r²SCAN gives S₆Se₂VW₃ (P3m1, no. 156) an electronic DOS in a window of about ±0.4 eV centered on the Fermi energy of 0.129 states/eV per atom, a spin polarisation near the Fermi level of -37.09 % and a largest single-site spin moment (m_max) of 0.959 μB.
PBE predicts that a sheet of cadmium chloride (uniaxially strained in-plane by +3%, normal to a shortest lattice vector) (remark: without LO-TO splitting) has an ω_max(Γ) of 220 cm⁻¹.
PBEsol predicts that GeSi5N8 (I-4) (-3% uniaxial strain along [110]) has an elastic strain energy of 9.958 meV atom⁻¹ and a tension-positive uniaxial stress of -10.44 GPa.
r2SCAN+D3(BJ) gives antifluorite potassium telluride an average electron effective mass of 0.31 m₀.
r2SCAN+D3(BJ) predicts that VOCl (Pmmn) (-1.6% biaxial strain in the (001) plane) has an a-axis lattice constant of 3.267 Å, a cell parameter along the b axis of 3.690 Å, a c-axis lattice parameter of 7.988 Å, a D_calc of 3.531 g/cm^3, an average nearest-neighbour interatomic distance of 2.083 Å and a shortest Cl nearest-neighbour distance of 2.360 Å. Experimentally, VOCl (orthorhombic Pmmn, paramagnetic) has a = 3.77, b = 3.297, c = 7.907 Å (150 K, neutron powder diffraction, on the paper's own axes). Experimentally, unstrained VOCl (FeOCl type, Pmmn) has a density of 3.44 g/cm³ (298 K, pycnometer).
PBE gives Li4CSe6O (P31m) (on the lattice of Li4CS6O) an average nearest-neighbour interatomic distance of 2.123 Å and a mean first-shell distance at the Se site of 1.918 Å.
PBE0@PBE gives ordered CdSe₀.₅Te₀.₅ (P3m1, no. 156) (-1.5% isotropic strain within the (0001) plane) a calculated direct band gap of 1.511 eV.
PBEsol predicts that Au2CoAl (P3m1) (at 2.5 GPa) has an electronic DOS in a window of about ±0.2 eV centered on the Fermi energy of 0.643 states/eV per atom, a mean Fermi velocity ⟨v_F⟩ of 3.704 10⁵ m/s, a spin polarisation near the Fermi level of -37.94 % and a largest single-site spin moment (m_max) of 1.184 μB.
revPBE predicts that rosiaite (lead metaantimonate) (P = 3 GPa) has an atomic volume of 15.0 A^3/atom. When PbSb2O6 (P-31m) at ambient pressure is measured, the volume is 14.49 Å³/atom (diffraction).
PBEsol gives Co₂NiRuSi₈ (P2/m, no. 10) (+0.5% isotropic strain within the (001) plane) an atomic volume of 13.2 A^3/atom.
PBEsol gives B₂NP (P-4m2, no. 115) (-1.6% isotropic strain within the (001) plane) an a-axis lattice constant of 2.840 Å, a c-axis lattice parameter of 4.165 Å, a D_calc of 3.292 g/cm^3, an average nearest-neighbour interatomic distance of 1.712 Å, a shortest N nearest-neighbour distance of 1.656 Å and a first-shell N bond distance (max.) of 1.656 Å.
PET-MAD-S 1.6 (machine-learned potential) gives N₆Nb₄TaZr (P3m1, no. 156) a compression modulus of 244 GPa.